crystal, space group, case, experiment, method, remark, result
RbKLa2S4, C2/m, -, -, r²SCAN, doubtful: it includes the strain energy of another functional's geometry, ΔE_f -2.21 eV per atom
BAsO4, I-4, on the lattice of BPO4, "unstrained BAsO4 (tetragonal, I-4): refractive index 1.68 (at 589 nm)", PBEsol, -, softest optical mode frequency at q = 0 (negative if unstable) 225.1 cm⁻¹; average high-frequency dielectric constant 3.219; directionally averaged long-wavelength refractive index 1.794; n_e − n_o 0.020
TaPtGe, P4/nmm, -, -, r²SCAN, -, unit cell dimension a 3.923 angstrom; unit-cell edge length c 6.637 angstrom; volumetric mass density 14.59 g/cm3; average nearest-neighbor distance ⟨d_NN⟩ 2.616 angstrom; minimum first-shell distance around Ta 2.774 angstrom; maximum distance from Ta to its first-shell neighbors 2.879 angstrom
Ba2PbSnO6, P4/mmm, -, -, PET-MAD-S 1.6 (machine-learned potential), -, cell volume per atom 15.0 A^3/atom
RuFeTe4, P2/m, -, -, WC, -, ΔE_f -0.17 eV per atom
Zn8S5Se3, P3m1, "+2% uniaxial strain along [1-100], other dimensions held", -, PBEsol, -, average electron effective mass 0.14 m_e
calcium dihydride, Fm-3m, -, -, PBE, -, Voigt–Reuss–Hill shear modulus 31.82 GPa; E_VRH 76.83 GPa; second-order elastic constant C11 93.65 GPa; second-order elastic constant C12 18.78 GPa; second-order elastic constant C44 28.54 GPa
Ba2ZrTiO6, P4/mmm, +2.4% shear strain between [100] and [001], -, optB88-vdW, -, harmonic average of the effective mass of holes over crystal directions 1.315 m_e
GaNbCGe, R3m, -, -, PBE, -, ΔE_f 0.26 eV per atom
CoNi3GeSi3, Pm, -2.4% biaxial strain in the (001) plane, -, MACE-MPA-0 (machine-learned potential), -, cell volume per atom 12.1 A^3/atom
Pb2LaNbO6, Fm-3m, -, -, PBE, -, harmonic average of the effective mass of holes over crystal directions 0.537 m_e
Nb3SeI7, P63mc, at 2 GPa, -, r²SCAN+D3(BJ), -, calculated energy band gap 0.68 eV
InGaN2, P-4m2, -, -, GFN1-xTB (tight binding), without LO-TO splitting, highest optical phonon frequency at Γ 437 cm⁻¹
Cd2In3GaO8, R-3m, -, -, PBEsol, -, "calculated direct gap E_g,dir 1.012 eV"
Hf2PtS5Se, -, "2D sheet, +2% uniaxial strain in its plane, at right angles to a shortest lattice vector, other dimensions held", -, PBE, doubtful, IP 5.94 eV
InScPI, P4mm, at 3 GPa, -, rev-vdW-DF2, -, volumetric mass density 5.605 g/cm3; average nearest-neighbor distance ⟨d_NN⟩ 2.927 angstrom; minimum first-shell distance around I 3.198 angstrom; maximum distance from I to its first-shell neighbors 3.198 angstrom; change in cell volume -21.51 %
Al3NP2, P3m1, on the lattice of Ga3NP2, -, PBEsol+D3(BJ), doubtful: the gap is so narrow that the bands may be crossed or inverted, "calculated direct gap E_g,dir 0.044 eV"
Pt6GeSi2, P31m, +0.75% biaxial strain in the (0001) plane, -, r²SCAN+rVV10, -, density of states N(E) averaged over approximately E_F ± 0.2 eV 0.164 states/eV per atom; strain energy 0.916 meV atom⁻¹; average of the two in-plane principal stresses (tension taken as positive) 1.384 GPa
W3MoO12, P4/mmm, -, -, RPBE, doubtful: it includes the strain energy of another functional's geometry, ΔE_f -1.94 eV per atom
2H-SiC, P63mc, -2% biaxial strain in the (0001) plane, unstrained SiC (P63mc): volume 10.34 Å³/atom (diffraction), r²SCAN, -, cell volume per atom 10.0 A^3/atom
MgHg2SeTe2, P3m1, -, -, LDA, -, calculated energy band gap 0.00 eV
Cu3TaAs2I2, Cm, -, -, PBE, doubtful: it includes the strain energy of another functional's geometry, ΔE_f -0.01 eV per atom
CaAl2SnO6, R32, -, -, r²SCAN, -, ΔE_f -2.78 eV per atom
AgLi7O4, R-3m, -, -, MACE-MPA-0 (machine-learned potential), -, ΔE_f -1.45 eV per atom
perovskite magnesium metagermanate, -, -, "MgGeO3 (R-3): highest zone-centre phonon 719 cm⁻¹ (powder, 293 K, Raman spectroscopy)", PBEsol, without LO-TO splitting, highest optical phonon frequency at Γ 738 cm⁻¹
AuCuSbBi, P3m1, -, -, PBEsol, doubtful, mean magnitude of the group velocity on the Fermi surface 8.152 10⁵ m/s
CuZr, Cm, "+3% biaxial strain in the (010) plane, other dimensions held", -, PBE, -, calculated energy band gap 0.00 eV
dibismuth triselenide, -, 2D sheet, -, PBE, -, softest optical mode frequency at q = 0 (negative if unstable) 37.32 cm⁻¹
CoAgAl6, P-6m2, -, -, PBE, -, unit cell dimension a 4.323 angstrom; unit-cell edge length c 7.942 angstrom; volumetric mass density 4.245 g/cm3; average nearest-neighbor distance ⟨d_NN⟩ 2.495 angstrom
CdSnPSb, R3m, at 2 GPa, -, PBEsol, -, density of states N(E) averaged over approximately E_F ± 0.2 eV 0.372 states/eV per atom
zinc-blende gallium(III) antimonide, -, -, -, PBE, -, cell volume per atom 30.0 A^3/atom
W4Mo3, C2/m, -, -, PBE, -, calculated energy band gap 0.00 eV